a TiAlNb2C4(010) slab (C2/m, no. 12) (6.2 Å film) was studied in r2SCAN+SOC, where its computed band gap equals 0.0 eV.
Within DFT-HSE06, a ScPt4Al3(11-20) slab (R-3m, no. 166) (6.4 Å film) is found to have a computed band gap of 0.0 eV.
a La3Ti2N6(101) slab (I4/mmm, no. 139) (3.9 Å film) was studied in DFT-PBEsol, where its computed band gap equals 0.0 eV.
Within DFT-HSE06, the (001) surface of Ta8Au (I4/mmm) (5.1 Å film) is found to have a computed band gap of 0.0 eV.
Ta2VFe (Fm-3m, no. 225) was studied in DFT-PBEsol, where its computed band gap equals 0.0 eV.
A two-dimensional structure of Hf2TaSn2Se10 (C2/m, no. 12) (2 layers) was studied in r2SCAN+D3(BJ), where its computed band gap equals 0.0 eV.
The (11-20) surface of FrLuSe2 (R-3m) (10.3 Å film) was studied in HSE12s, where its computed band gap equals 2.5 eV.
Within DFT-HSE06, YAgSTe (C2/m, no. 12) is found to have a computed band gap of 2.2 eV.
Within DFT-HSE06, In3GaP4 (Pm-3m, no. 221) is found to have a computed band gap of 0.0 eV. In the lab, In0.75Ga0.25P (P63mc) shows a band gap of 1.6 eV (nanostructure, 10 K, photoluminescence assigned to band-to-band emission).
Within DFT-PBEsol, Mn2TiSe4 (P-1, no. 2) is found to have a computed band gap of 0.0 eV.
Within HSEsol, a Mn2Hg5(100) slab (P4/mbm, no. 127) (14.6 Å film) is found to have a computed band gap of 0.0 eV.
a NbRh(010) slab (P2_1/m, no. 11) (11.4 Å film) was studied in HSE03, where its computed band gap equals 0.0 eV. When bulk NbRh (L1_0, P4/mmm) is measured, the band gap is 0 eV (a metal, no gap).
Ti8C2N3 (C2/m, no. 12) was studied in DFT-HSE06, where its computed band gap equals 0.0 eV.
a BaSnS3(010) slab (Pnma, no. 62) (3.9 Å film) was studied in HSEsol, where its computed band gap equals 3.7 eV.
a MgMnSi(100) slab (P4/nmm, no. 129) (7.6 Å film) was studied in HSEsol, where its computed band gap equals 0.0 eV.
Within DFT-PBEsol, YNiIn2 (Cmcm, no. 63) is found to have a computed band gap of 0.0 eV.